Calculated properties

## ordered Sr1.5Ca0.5H3F [F-43m]
HSE results
calculated energy band gap: 3.2 eV

## ZrSnSe3 [Pnma]
r²SCAN results
calculated energy band gap: 1.0 eV
observed: band gap = 1.07 eV (orthorhombic needle-like phase, powder, diffuse reflectance)

## LiNiOF [Pmmn]
r2SCAN+U results
calculated energy band gap: 3.7 eV

## NaTmGe [Pnma]
HSE results
remark: 4f levels left out
calculated energy band gap: 1.2 eV

## BiNiO2F [P4mm]
HSE results
calculated energy band gap: 1.9 eV

## half-Heusler YAuSn [F-43m]
HSE results
remark: without spin-orbit coupling
calculated energy band gap: 0.2 eV

## CrOsO4 [P21212]
HSE results
calculated energy band gap: 1.9 eV

## CoOF [Pmn21]
HSE results
calculated energy band gap: 3.2 eV

## Cr5AlC4 [P63/mmc]
r²SCAN results
calculated energy band gap: 0.0 eV

## GeSeS [Pmmn]
r2SCAN+rVV10 results
calculated energy band gap: 0.4 eV

## NbOF [P4/mmm]
r²SCAN results
calculated energy band gap: 0.0 eV

## LaRuSiO5 [C2/c]
r²SCAN results
calculated energy band gap: 0.5 eV

## ZrNb3Mn6Si2 [P3m1]
r²SCAN results
calculated energy band gap: 0.0 eV

## RuRhInSb4 [Cc]
r2SCAN+rVV10 results
calculated energy band gap: 0.2 eV

## VOF [P41212]
r2SCAN+U results
calculated energy band gap: 1.1 eV

## Cs2Au2CdBi2 [C2/m]
r2SCANh results
calculated energy band gap: 1.9 eV